DFT results

[SevenNet-l3i5 (machine-learned potential)] CHfSiTa [#160]: average volume per atom = 15 Å³/atom
[PBEsol] InSe [#58]: average volume per atom = 25 Å³/atom
[PBE] CaF6MgRb2 [#225]: cell parameter a = 8.619 Å, density = 3.624 g/cc, mean nearest-neighbor separation = 2.264 Å, minimum first-shell distance around F = 2.039 Å, longest F–neighbour distance in the first coordination sphere = 2.271 Å
[HSEsol] ScIn2GaO6 [P-6m2], at 8 GPa: calculated minimum direct energy gap = 3.616 eV
[PBE+U] Eu2Hg3Nd3 [#193]: average volume per atom = 32 Å³/atom
[vdW-DF] HfS4Sn [#115]: lowest zone-center optical phonon frequency (negative if imaginary) = 52.10 1/cm
[PBE] CGeSi8Sn6 [#8], uniaxial [001] strain of +2.4%, laterally clamped: mean nearest-neighbor separation = 2.385 Å, minimum first-shell distance around C = 2.022 Å, longest C–neighbour distance in the first coordination sphere = 2.366 Å
[r2SCAN+rVV10] Bi5SbTe9, two-dimensional crystal, in-plane strain: +0.5%, biaxial: electron affinity (EA) = 4.4 eV
[PBE] Mo2PdPt3 [#25], ε_biax = +2% in the (001) plane: DOS near EF (about ±0.2 eV) = 0.651 states/eV per atom
[PBEsol] chalcopyrite AgInSe2 [I-42d], at 6 GPa: average volume per atom = 25 Å³/atom [experiment: AgInSe2 (I-42d) at ambient pressure: volume = 27.27 Å³/atom (diffraction)]
[MACE-MPA-0 (machine-learned potential)] NO2SrTa [#26]: average volume per atom = 14 Å³/atom
[PET-OMAD-S+D3(BJ) (machine-learned potential)] MgS3Zn2 [#156], ε_biax = +2% in the (0001) plane: strain energy Es = 6.474 meV atom⁻¹, avg. in-plane stress (+ = tension) = 2.573 GPa
[LDA] FeNi9Pt2 [#65]: DOS near EF (about ±0.4 eV) = 1.394 states/eV per atom, spin polarization near the Fermi level = -47.24 %, maximum site-projected spin moment = 2.831 Bohr magnetons
[PBEsol] Hf2N5Nb2Zr [#44]: average volume per atom = 11 Å³/atom
[HSE06] Al3PAs2 [P3m1], -1.2% biaxial strain in the (0001) plane: calculated minimum direct energy gap = 3.115 eV
[rev-vdW-DF2] Bi2GeSb2Te7 [#156], ε_biax = +1.5% in the (0001) plane: out-of-plane strain ε⊥ for the (0001) orientation = -1.684 %
[MACE-MPA-0 (machine-learned potential)] NbS3SeW [#156] (remark: doubtful: it includes the strain energy of another functional's geometry): heat of formation = -0.8 eV atom⁻¹
[HSEsol] Cd5Te6Zn [#157]: calculated Eg = 1.4 eV
[r2SCAN] CNNbZr [#123]: density = 7.456 g/cc, mean nearest-neighbor separation = 2.259 Å, cell parameter a = 3.194 Å, c-axis length = 4.587 Å, avg. NN distance at the Zr site (6 neighbors) = 2.270 Å
[PBE] Al4Mn2NiZn [#47], ε_biax = -4.5% in the (001) plane: DOS near EF (about ±0.2 eV) = 0.422 states/eV per atom, spin polarization near the Fermi level = 0.93 %, maximum site-projected spin moment = 2.398 Bohr magnetons, strain energy Es = 20.82 meV atom⁻¹, avg. in-plane stress (+ = tension) = -5.842 GPa
[rVV10] PdSe2 [#205], ε_biax = +1.5% in the (001) plane: DOS near EF (about ±0.4 eV) = 0.576 states/eV per atom, strain energy Es = 1.605 meV atom⁻¹, avg. in-plane stress (+ = tension) = 0.987 GPa
[PBE+D3(BJ)] Cs2LiAsI6 [P4/mmm], +1% biaxial strain in the (001) plane: DOS near EF (about ±0.2 eV) = 0.369 states/eV per atom
[PBE+D3(BJ)] BiSSb3Se2Te3 [#8], sheared by +3.6% between the [010] and [100] axes: mean nearest-neighbor separation = 2.862 Å, minimum first-shell distance around Se = 2.752 Å, longest Se–neighbour distance in the first coordination sphere = 2.893 Å
[PBE] tetragonal Ge3Nb5, ε_biax = +1% in the (001) plane: average volume per atom = 17 Å³/atom
[r2SCAN] HfO9Sr3Ti2 [#123], P = 8 GPa: me* = 0.65 mₑ
[PBEsol] CdZnS2 [R3m] (remark: without LO-TO splitting): top zone-centre optical mode = 324 1/cm
[PBE+D3(BJ)] Sn4S3Se5 [P3m1], on the lattice of Mo4S3Se5 (remark: doubtful): DOS near EF (about ±0.4 eV) = 0.560 states/eV per atom
[SevenNet-0 (machine-learned potential)] ordered CaTi0.5Zr0.5O3 [#123]: heat of formation = -3.1 eV atom⁻¹
[PET-MAD-S 1.6 (machine-learned potential)] Pt4SiGe3 [Pm], +1% biaxial strain in the (001) plane: strain energy Es = 1.997 meV atom⁻¹, avg. in-plane stress (+ = tension) = 1.952 GPa
[PBE+D3(BJ)] BiClSe [#62], constrained to the BiSCl lattice: mean nearest-neighbor separation = 2.812 Å, avg. NN distance at the Se site (3 neighbors) = 2.781 Å
[EAM (force field)] Mo6W [#69], ε_biax = -3% in the (010) plane: strain energy Es = 45.31 meV atom⁻¹, avg. in-plane stress (+ = tension) = -16.21 GPa
[PBE] AlB2N3 [#8], [001] axis strained uniaxially by +2%: static k value = 9